Calculated properties

CrGaV2O8 (C2/m) was studied in r2SCAN, where its lowest q = 0 optical phonon frequency ν_opt (minus sign if imaginary) equals 169.3 cm^-1. Within PBEsol, AgAl2AsSe2 (I-4m2) is found to have an average volume per atom of 23.7 Å³/atom. ZrMoSe₄ (C2/m, no. 12) was studied in r²SCAN+rVV10, where its total magnetic moment per atom equals 0.33 Bohr magnetons per atom. ordered BeS₀.₅Se₀.₅ (P4̄m2, no. 115) (+1.6% uniaxial strain along [110]) was studied in TASK, where its calculated band gap equals 3.73 eV. ordered Ba₀.₅Ca₀.₅AgZn (P3̄m1, no. 164) was studied in r²SCAN+SOC, where its enthalpy of formation equals -0.27 eV atom⁻¹. Within HSE06, PbGe₂Br₆ (C2/m, no. 12) is found to have a calculated Eg (direct) of 4.152 eV. Within r2SCAN, full-Heusler Co₂MnSb (at 1.5 GPa) is found to have a total magnetic moment per atom of 1.50 Bohr magnetons per atom. HfPdCu (P4/nmm, no. 129) was studied in PET-OMat-S (machine-learned potential) (remark: without LO-TO splitting), where its highest-frequency Γ mode without LO–TO splitting equals 196 cm^-1. YSc2InN4 (Cmmm) (+1% biaxial strain in the (001) plane) was studied in PET-OMAD-S (machine-learned potential), where its average volume per atom equals 12.5 Å³/atom. Within PBEsol, Lu₂S₂Se (Immm, no. 71) is found to have a speed of sound (shear waves, polycrystal) of 2.195 km s⁻¹ and a Debye characteristic temperature from elastic data of 249.0 K. Cu₇Ge (Fm3̄m, no. 225) was studied in HSE06, where its electronic density of states near the Fermi level (within about 0.2 eV) equals 0.234 states/eV per atom, its VRH shear modulus G equals 53.95 GPa, its polycrystalline Young's modulus (Hill) equals 141.9 GPa, its second-order elastic constant C11 equals 164.9 GPa, its second-order elastic constant C12 equals 109.5 GPa and its second-order elastic constant C44 equals 84.09 GPa. CuZnAs (P6₃mc, no. 186) (+0.8% biaxial strain in the (11-20) plane) was studied in r²SCAN+D4, where its calculated band gap equals 0.00 eV. CaEu₂Zn₂Ga (I4mm, no. 107) was studied in PET-OMat-S (machine-learned potential), where its VRH shear modulus G equals 23.31 GPa, its polycrystalline Young's modulus (Hill) equals 56.73 GPa, its frequency of the highest optical mode at Γ in the computed cell equals 160.5 cm^-1, its mixing enthalpy with respect to P4/mmm Ca₃Zn₂Ga and P4/mmm Eu₃Zn₂Ga equals -3.878 meV atom⁻¹, its ν (Hill average) equals 0.217 and its longitudinal wave speed cL in a polycrystal equals 3.332 km s⁻¹. Within HSE06, L10 VPt (+3% biaxial strain in the (100) plane) is found to have an average volume per atom of 14.5 Å³/atom. Experiment gives unstrained VPt (P4/mmm) a volume of 14.08 Å³/atom (diffraction). Within r2SCAN, Li₄RaSb₂ (R3̄m, no. 166) (-1% biaxial strain in the (0001) plane) (remark: without LO-TO splitting) is found to have a highest-frequency Γ mode without LO–TO splitting of 372 cm^-1. Within vdW-DF-C09, FeCoSn4 (I422) is found to have a total magnetic moment per atom of 0.34 Bohr magnetons per atom. Within Stillinger-Weber (force field), HgZn4Te5 (I-4m2) (at 8 GPa) is found to have an average volume per atom of 26.2 Å³/atom. full-Heusler ZrRu₂Sn was studied in r2SCAN, where its incompressibility equals 209 GPa. YBaCuFeO5 (P4mm) (+2% uniaxial strain along [001], other dimensions held) was studied in r2SCAN (remark: not the ground state), where its mean NN distance equals 2.072 angstrom, its shortest O nearest-neighbour distance equals 1.836 angstrom and its maximum first-shell bond length around oxygen equals 2.006 angstrom. Cd2HgZnS4 (R3m) was studied in PBEsol+U, where its directionally averaged hole effective mass (harmonic mean) equals 0.227 m₀. Pd₂RhAl (P4/mmm, no. 123) was studied in PBEsol (remark: without LO-TO splitting), where its highest-frequency Γ mode without LO–TO splitting equals 257 cm^-1. Within PET-OMat-S (machine-learned potential), Cs2Sn2Te5S (P1) is found to have a VRH shear modulus G of 4.59 GPa, a polycrystalline Young's modulus (Hill) of 11.77 GPa, a frequency of the highest optical mode at Γ in the computed cell of 293.1 cm^-1, a mixing enthalpy with respect to P1̄ CsSnS₃ and P1̄ CsSnTe₃ of 17.12 meV atom⁻¹, a ν (Hill average) of 0.283 and a longitudinal wave speed cL in a polycrystal of 1.851 km s⁻¹. Within PBEsol, Nb4Au3 (P6/mmm) is found to have an average volume per atom of 17.4 Å³/atom. Zr₂CSi (Pmn2₁, no. 31) was studied in PBEsol, where its lowest q = 0 optical phonon frequency ν_opt (minus sign if imaginary) equals 95.17 cm^-1. CN₂OS₂ (P2₁2₁2₁, no. 19) (at 1 GPa) was studied in PBEsol+D3 (remark: doubtful: it relaxed to a cell whose proportions differ from the given one's by over 8%), where its average volume per atom equals 14.5 Å³/atom. Within r2SCAN, SrAgBr6 (P-1) is found to have an electronic density of states near the Fermi level (within about 0.4 eV) of 0.320 states/eV per atom. Within r²SCAN+rVV10, Sc₄NS₃ (Cmmm, no. 65) is found to have an electronic density of states near the Fermi level (within about 0.2 eV) of 0.360 states/eV per atom. Within AM05, SnCSi₃ (Cm, no. 8) (remark: doubtful: it includes the strain energy of another functional's geometry) is found to have a mixing enthalpy with respect to Cm Sn₂Si₃ and Cm C₂Si₃ of 20.45 meV atom⁻¹. ZrRuCoSi₂ (I4̄m2, no. 119) was studied in WC, where its electronic density of states near the Fermi level (within about 0.2 eV) equals 0.489 states/eV per atom. Within PBEsol, Ti₆N (P3̄1m, no. 162) (remark: doubtful) is found to have a phonon contribution to the basal-plane electrical resistivity at 300 K of 156.1 μΩ-cm, a ρph(300 K) along c of 77.45 μΩ-cm, an electron-phonon coupling strength λ of 0.672 and a 300 K electron mean free path of 2.079 nm. Sc₂NbAlC (P4/mmm, no. 123) (on the lattice of Sc2ZrAlC) was studied in HSE12s, where its calculated band gap equals 0.00 eV. Within PET-OMat-S (machine-learned potential), Si2N2O (Cmc21) is found to have an average volume per atom of 12.2 Å³/atom. When it is measured, the volume is 11.70 Å³/atom (diffraction).